DFT results

CuI (Cmme) by rVV10 -> wavenumber of the lowest-lying optical phonon at the Brillouin zone centre (negative if imaginary) -46.77 cm^-1
NbS2H (R3m) by DSH -> theoretical Eg 2.4 eV
InGaS3 (Cmc21), -1.5% (010) biaxial strain by r2SCAN+D3(BJ) -> a 3.706 Å, cell length b 19.46 Å, lattice parameter c 6.062 Å, D_calc 4.264 g/cm^3, ⟨dNN⟩ 2.316 Å, smallest first-neighbour distance of gallium 2.216 Å [experimental value: InGaS3 (Cmc21): a = 3.811, b = 19.06, c = 6.194 Å (on the paper's own axes)]
ZnInAlSeTe3 (P1) by HSE12 -> volume 31 Å^3/atom
MgCd2SSe2 (Immm) by r²SCAN -> theoretical Eg 0.7 eV
Ni2AuGa (P4/mmm), (001) biaxial strain, ε∥ = +2.4%, ε⊥ = 0 by HSE06 -> theoretical Eg 0.0 eV
AgCuMgSnTe4 (I-4) by MACE-MPA-0 (machine-learned potential) -> volume 33 Å^3/atom
AgHg2Cu3 (P-3m1) by HSE06 -> average DOS within approximately ±0.2 eV of the Fermi level 0.256 states/eV per atom
Hf2GeTiO8 (Cmm2) by DD-RSH-CAM -> theoretical Eg 5.0 eV
Mg5Sn3Se8 (R-3m) by PET-OMat-S (machine-learned potential) -> formation energy -0.9 eV/atom
HfS2 (Fd-3m) by r2SCAN+D3(BJ) -> theoretical minimum direct band gap 0.871 eV
ordered InAs0.8Sb0.2 (I-4), applied [001]–[110] shear of +1.2% by PBEsol -> wavenumber of the lowest-lying optical phonon at the Brillouin zone centre (negative if imaginary) 52.30 cm^-1
YFe2GeSi (I4mm), (001) biaxial strain, ε∥ = +1.5%, ε⊥ = 0 by r²SCAN (remark: doubtful: it relaxed to a cell whose proportions differ from the given one's by over 8%) -> wavenumber of the lowest-lying optical phonon at the Brillouin zone centre (negative if imaginary) 118.5 cm^-1
NbW2CN2 (Amm2) by BLYP (remark: doubtful: it includes the strain energy of another functional's geometry) -> formation energy -0.5 eV/atom
Cu2ZrCl6 (R3) by r2SCAN+D3(BJ) (remark: doubtful) -> effective mass of electrons 2.88 m₀
TiRh2In (Fm-3m) by r²SCAN -> average DOS within approximately ±0.2 eV of the Fermi level 0.861 states/eV per atom, mean Fermi speed 2.700 10⁵ m/s